First-principles data

C5H5N3O in P-1, at 8 GPa / HSE06+D3(BJ) / cell volume per atom 7.3 Å3/atom [measured: C5H5N3O (P-1) at ambient pressure: volume = 9.62 Å³/atom (122 K, diffraction)]